First-principles data

crystal, space group, system, experiment, theory, result
Nb3Te2, I4/mmm, -, -, linear response in r2SCAN, electron-phonon coupling λ in r2SCAN 0.51
tetragonal palladium oxide, -, -, -, HSE06 with spin-orbit coupling, excess of the least direct gap over the band gap by HSE06 with spin-orbit coupling 0.00 eV; narrowing of HSE06's band gap by spin-orbit coupling 0.06 eV
zirconium carbosulfide MAX phase, P63/mmc, compare: mixture, -, PBEsol against the same mixture relaxed again, energy in PBEsol above the mixture of its competing phases -60 meV per atom
Ti3Si2, P4/mbm, (100) surface, -, r2SCAN meta-GGA, surface energy 2.38 J/m2
Ba3SiI2, Fddd, -, -, r2SCAN meta-GGA, net moment 0.00 μB/atom
Al3Hf3C5, P63/mmc, -, -, r2SCAN meta-GGA, energy of formation -0.71 eV/atom
AlIn3P4, I-42m, -, -, r2SCAN meta-GGA, energy of formation -0.47 eV/atom
Mg2CaSb2, P-3m1, -, -, r2SCAN meta-GGA, bulk modulus 43 GPa
Li4RuH5, I4/m, -, -, r2SCAN meta-GGA, shear modulus 38 GPa; Young's modulus 92 GPa
AgPt2, P-3m1, -, -, r2SCAN meta-GGA, shear modulus 60 GPa; Young's modulus 164 GPa
Ti2HfC, Cmmm, -, -, r2SCAN meta-GGA, volume 15.6 Å³/atom
beta-silver gallium oxide, -, -, -, r2SCAN meta-GGA, shear modulus 16 GPa; Young's modulus 45 GPa
Rb2LiSb, Cmcm, -, -, derived from AFQMC on cohesion (with the RPA's size correction), correlation contribution to the cohesive energy 1.01 eV per atom
BaMnF4, Cmc21, -, "ordered moment 4.8 μB (for Mn, neutron diffraction)", r2SCAN+U, largest atomic moment 4.20 μB; magnetisation 0.00 T; lead of parallel spins over the best other order -15 meV per magnetic atom
CuFe8Zr3, R3m, -, -, r2SCAN meta-GGA, density 7.65 g/cm³; energy above competing phases 73 meV/atom; cohesive energy 4.94 eV/atom; states at Fermi level 0.70 per eV per atom
MnCuAl2, I4/mmm, -, -, r2SCAN meta-GGA, largest atomic moment 3.08 μB; magnetisation 0.00 T; size of the spin polarisation at Fermi level 0.00 %; lead of parallel spins over the best other order -165 meV per magnetic atom